Formula	Space group	System	measured	Functional	Remark	Result
rhombohedral Cd₂Hg₃Te₅	R3m, no. 160	-2% equibiaxial strain in (0001)	-	HSE06	-	computed Eg^dir 0.421 eV
monoclinic LaCuSnS₃	P2₁/m, no. 11	+2% equibiaxial strain in (001)	-	r2SCANh	-	computed Eg^dir 2.388 eV
orthorhombic KLi₂F₃	Immm, no. 71	+1.6% equibiaxial strain in (010)	-	HISS	-	computed Eg^dir 10.54 eV; E_strain 1.449 meV atom⁻¹; average in-plane stress (tensile positive) 1.220 GPa
Cu2CdTiS4	I-42m	-1% uniaxial strain along [100]	-	GLLB-SC	-	computed Eg^dir 1.829 eV
orthorhombic B₄P₃Sb	Amm2, no. 38	+1.5% strain along [001], no Poisson relaxation	-	HSE06	-	computed Eg^dir 1.293 eV
trigonal Zr₂Sn₃S₄Se₆	P3m1, no. 156	-	-	HSE06+D3(BJ)	-	computed Eg^dir 1.455 eV; direction-averaged hole mass mh (harmonic mean) 0.294 mₑ
2H-tungsten(IV) selenide	-	-	smallest direct gap = 1.71 eV (2H, 77 K, A exciton transition energy, exciton binding not added)	evGW@r2SCAN	-	computed Eg^dir 2.082 eV
orthorhombic Ga₃AlNAs₃	Pmm2, no. 25	-	-	HSE06	-	computed Eg^dir 0.630 eV
rhombohedral ZnHfO₃	R3c, no. 161	-	-	r2SCAN+D3(BJ)	-	computed Eg^dir 4.286 eV
In3AlAs4	P-43m	-	-	HSE06	-	computed Eg^dir 1.030 eV
triclinic Ru₃As₇P₅	P1, no. 1	+2% [010] uniaxial strain	-	HSE06	-	computed Eg^dir 1.809 eV
orthorhombic Al₃N₂P	Imm2, no. 44	+0.8% equibiaxial strain in (001)	-	HSE06	-	computed Eg^dir 0.556 eV
monoclinic C₂ZnN₂S₂	P2₁/c, no. 14	-	-	HSE12s	-	computed Eg^dir 4.404 eV
rhombohedral LiK₂BiBr₆	R3, no. 146	-	-	HISS	-	computed Eg^dir 4.583 eV; direction-averaged hole mass mh (harmonic mean) 1.647 mₑ; Hill shear modulus 4.04 GPa; E_VRH 11.09 GPa; C11 27.76 GPa; C12 16.50 GPa
orthorhombic EuMnSbF	Pmmn, no. 59	-	-	SOGGA11-X	-	computed Eg^dir 2.874 eV; largest single-site spin moment (m_max) 6.758 μB
monoclinic Cu₂CdSnSTe₃	Cm, no. 8	under 2 GPa pressure	-	r2SCAN+SOC	doubtful: the gap is so narrow that the bands may be crossed or inverted	computed Eg^dir 0.193 eV
wurtzite cadmium(II) sulfide	P6₃mc, no. 186	+2% [0001] uniaxial strain	unstrained CdS (P63mc): band gap = 2.45 eV (298 K)	B3PW91	-	computed Eg^dir 2.445 eV
monoclinic Sb₄Se₄I₃Cl	Cm, no. 8	-	-	LDA	-	computed Eg^dir 0.533 eV
rhombohedral Ge₅SSe₂Te₂	R3m, no. 160	+1% equibiaxial strain in (0001)	-	HSE06	-	computed Eg^dir 0.845 eV; E_strain 1.477 meV atom⁻¹; average in-plane stress (tensile positive) 0.968 GPa
tetragonal MgGeN₂ (magnesium germanium nitride)	I-42d, no. 122	under 9 GPa pressure	MgGeN2 (Pna21): band gap = 4.28 eV (film, optical transmittance)	HSE06	-	computed Eg^dir 4.351 eV
rhombohedral PbLa₂TiO₆	R-3, no. 148	-	-	PBEsol+U	-	computed Eg^dir 2.276 eV
tetragonal SrMg₂As₂	I4/mmm, no. 139	-	-	HSE06	-	computed Eg^dir 1.769 eV; median optical transition energy 4.433 eV
orthorhombic Ag₂HgSiSe₄	Pmn2₁, no. 31	in the unit cell of Ag₂HgSiS₄	-	HSE06	-	computed Eg^dir 1.444 eV
triclinic H₂InBr₅	P1, no. 1	-	-	HSE06+D3(BJ)	-	computed Eg^dir 4.019 eV